{"formula": "Pt2U", "sg": "I4/mmm", "xc": "r2SCAN meta-GGA", "volume [Å³/atom]": 19.7, "measured": "Pt2U (Cmcm): volume = 18.61 Å³/atom (diffraction)"}
{"formula": "In3Pd3La3H2", "sg": "P-62m", "case": "no spin", "xc": "r2SCAN meta-GGA", "volume [Å³/atom]": 20.4}
{"formula": "SnAuYb", "sg": "P-62m", "xc": "DFT (PBE)", "volume [Å³/atom]": 23.9, "measured": "SnAuYb (Imm2): volume = 23.23 Å³/atom (diffraction)"}
{"formula": "CdMn2P2", "sg": "P-3m1", "xc": "r2SCAN meta-GGA", "volume [Å³/atom]": 18.2}
{"formula": "PbK4O4", "sg": "P-1", "xc": "DFT (PBE)", "volume [Å³/atom]": 21.9, "measured": "volume = 20.79 Å³/atom (diffraction)"}
{"formula": "Mg2NCl", "sg": "I-42d", "xc": "HSE06 hybrid DFT", "volume [Å³/atom]": 17.7}
{"formula": "ZrBeN2", "sg": "P3m1", "xc": "DFT (PBE)", "volume [Å³/atom]": 10.7}
{"formula": "IrBi4I3", "sg": "C2/m", "xc": "r2SCAN+rVV10", "volume [Å³/atom]": 35.5}
{"formula": "Al2NiCo", "sg": "Fm-3m", "xc": "DFT (PBE)", "volume [Å³/atom]": 11.9}
{"formula": "PdPbBr6", "sg": "P4_2/m", "xc": "r2SCAN+rVV10", "volume [Å³/atom]": 29.6}
{"formula": "FeS2O7", "sg": "C2", "xc": "r2SCAN+U", "volume [Å³/atom]": 12.5}
{"formula": "ZnCdCa4S4", "sg": "I4/mmm", "xc": "r2SCAN+rVV10", "volume [Å³/atom]": 23.6}
{"formula": "Hg2S", "sg": "Pnma", "xc": "r2SCAN+rVV10", "volume [Å³/atom]": 25.1}
{"formula": "SnZr2Hf3Sb3", "sg": "Cmcm", "xc": "r2SCAN meta-GGA", "volume [Å³/atom]": 21.7}
{"formula": "Ag3Zr4", "sg": "I4/mmm", "xc": "r2SCAN meta-GGA", "volume [Å³/atom]": 20.6}
{"formula": "VZrGe", "sg": "I4/mmm", "xc": "r2SCAN meta-GGA", "volume [Å³/atom]": 16.9}
{"formula": "IrFe3O6", "sg": "Pc", "xc": "r2SCAN meta-GGA", "volume [Å³/atom]": 10.2}
{"formula": "V4MgO5", "sg": "C2/m", "xc": "r2SCAN+U", "volume [Å³/atom]": 10.0}
{"formula": "VOClF", "sg": "Ima2", "xc": "r2SCAN+U", "volume [Å³/atom]": 16.9}
{"formula": "LaOsP", "sg": "P4/nmm", "case": "no spin", "xc": "DFT (PBE)", "volume [Å³/atom]": 22.4}
{"formula": "PrVO4", "sg": "I41/amd", "xc": "r2SCAN meta-GGA", "volume [Å³/atom]": 14.8}
{"formula": "FeCo2O4", "sg": "Imma", "xc": "r2SCAN+U", "volume [Å³/atom]": 10.1}
{"formula": "Zr2Be3Zn", "sg": "P63/mmc", "xc": "r2SCAN meta-GGA", "volume [Å³/atom]": 13.9}
{"formula": "Ca3CdPb2", "sg": "P-3m1", "xc": "r2SCAN meta-GGA", "volume [Å³/atom]": 28.9}